## rhombohedral In7NP6 (R3m, #160)
r2SCAN results
calculated band gap E_g: 0.0 eV

## Mg2PtSn (P63/mmc)
HSE06 results
density of electronic states g(E) within roughly 0.2 eV on either side of the Fermi level: 0.160 states/eV per atom

## orthorhombic strontium peroxide (SrO2) (Cmcm, #63)
WC results
calculated band gap E_g: 2.7 eV

## tetragonal hafnium vanadium phosphide (HfV3P2) (I4mm, #107)
PBEsol+DMFT results
largest long-lived d-shell local moment in the paramagnetic state: 0.543 μ_B
largest instantaneous d-shell magnetic moment: 1.968 μ_B
quasiparticle mass enhancement factor m*/m_b: 1.319

## wurtzite zinc telluride, shear strain of +3.38% between the [1-100] and [11-20] directions
PBEsol results
remark: without LO-TO splitting
ω_max(Γ): 185 1/cm
experiment: unstrained ZnTe (zinc blende, F-43m): highest zone-centre phonon 177 cm⁻¹ (single crystal, 300 K, off-resonance Raman)

## hexagonal barium arsenide (BaAs) (P-6m2, #187)
r2SCAN results
frequency of the lowest Γ-point optical mode (negative values denote imaginary frequencies): 81.65 1/cm

## trigonal SnGe7Si4 (P3m1, #156)
PBEsol results
bulk modulus: 72 GPa

## CaC2-type barium peroxide, -1.5% strain applied along the [110] axis
CHGNet 0.3.0 (machine-learned potential) results
strain energy: 1.432 meV/atom
σ_uniaxial (tensile > 0): -1.551 GPa

## tetragonal yttrium scandium niobium oxide (YScNb2O8) (I-4, #82)
r2SCAN results
conduction-band effective mass: 3.25 m_e

## In2PbBi2 (C2/m)
r2SCAN results
remark: doubtful
density of electronic states g(E) within roughly 0.2 eV on either side of the Fermi level: 0.369 states/eV per atom

## monoclinic Ba2N2Cl (C2/c, #15)
r2SCAN results
mean distance d_avg of the 6 nearest atoms from the Cl site: 3.307 Å

## trigonal HfNb3C2P2 (P3m1, #156)
PBEsol results
formation energy per atom: -1.0 eV atom⁻¹